Simulation summary

At the SOGGA level, Rh4Cu (I4/m) shows an average volume per atom of 13.0 Å³ per atom.
At the r²SCAN+rVV10 level, orthorhombic Ti<sub>5</sub>Cu (Cmmm) shows an average volume per atom of 16.0 Å³ per atom.
According to SevenNet-0 (machine-learned potential), trigonal Ba<sub>3</sub>OS<sub>2</sub> (P-3m1) has an average volume per atom of 29.2 Å³ per atom.
At the PET-OMAD-S (machine-learned potential) level, rhombohedral TaW<sub>4</sub> (R-3m) ((11-20) plane strained biaxially by +1%) shows an average volume per atom of 16.2 Å³ per atom.
At the r²SCAN+rVV10 level, PdNiF6 (R-3) shows an average volume per atom of 11.3 Å³ per atom.
According to PBEsol, tetragonal Mn<sub>3</sub>Co<sub>4</sub>Ge (I4/mmm) ((100) plane strained biaxially by -0.8%) has an average volume per atom of 11.1 Å³ per atom.
According to vdW-DF-cx, solid hydrogen peroxide (HO) (P41212) has an average volume per atom of 7.1 Å³ per atom. As measured, HO (P41212) has a volume of 8.24 Å³/atom (diffraction).
According to rigid-ion Morse (force field), trigonal SrZnO<sub>2</sub> (strontium zinc oxide) (P3<sub>1</sub>21) has an average volume per atom of 15.5 Å³ per atom. Experiment gives SrZnO2 (Pnma) a volume of 13.90 Å³/atom (diffraction).
According to PBEsol, rhombohedral Hg<sub>2</sub>Zn<sub>4</sub>S<sub>5</sub>Se (R3m) ((0001) plane strained biaxially by +2%) has an average volume per atom of 22.2 Å³ per atom.
At the MACE-MPA-0+D3(BJ) (machine-learned potential) level, trigonal Ag<sub>2</sub>InScO<sub>4</sub> (P-3m1) shows an average volume per atom of 14.5 Å³ per atom.
According to r2SCAN, trigonal AlSiCN (P3m1) ((11-20) plane strained biaxially by +1.5%) has an average volume per atom of 10.6 Å³ per atom.
At the SevenNet-l3i5 (machine-learned potential) level, rhombohedral CaCuF<sub>6</sub> (R-3) ((0001) plane strained biaxially by -1.6%) shows an average volume per atom of 13.7 Å³ per atom.
According to r²SCAN+D3(BJ), monoclinic Ti<sub>3</sub>Se<sub>2</sub>S<sub>4</sub> (C2/m) (at 2 GPa) has an average volume per atom of 19.1 Å³ per atom.
At the r2SCAN level, tetragonal Al<sub>2</sub>PBi (I-42d) (uniaxial [001] strain of +1.5%) shows an average volume per atom of 25.6 Å³ per atom.
At the B3LYP level, MgZn4Se3Te2 (R3m) shows an average volume per atom of 27.3 Å³ per atom.
At the HSE06 level, tetragonal TaRhNiLi (I-4m2) shows an average volume per atom of 13.3 Å³ per atom.
According to GFN1-xTB (tight binding), orthorhombic TiSi<sub>3</sub>C<sub>4</sub> (Pmm2) has an average volume per atom of 11.3 Å³ per atom.
According to PBEsol, tetragonal HgBe<sub>4</sub>S<sub>5</sub> (I-4m2) has an average volume per atom of 16.0 Å³ per atom.
At the r2SCAN level, tetragonal Pd<sub>5</sub>InP (P4/mmm) shows an average volume per atom of 15.5 Å³ per atom.
At the PBEsol level, TiRuNiAl (F-43m) shows an average volume per atom of 13.1 Å³ per atom.
According to r²SCAN-L, trigonal Cd<sub>3</sub>Se<sub>2</sub>Te (P3m1) has an average volume per atom of 31.3 Å³ per atom.
According to HSE06, cubic antiperovskite Ca3GeO (Pm-3m) (-0.75% uniaxial strain along [001]) has an average volume per atom of 20.9 Å³ per atom. Experimentally, unstrained Ca3GeO (Pm-3m) has a volume of 21.14 Å³/atom (diffraction).
At the r2SCAN level, rhombohedral Ti<sub>2</sub>SnN (R-3m) shows an average volume per atom of 14.7 Å³ per atom.
At the r2SCAN level, rhombohedral Cd<sub>3</sub>Zn<sub>2</sub>S<sub>3</sub>Se<sub>2</sub> (R3m) shows an average volume per atom of 24.3 Å³ per atom.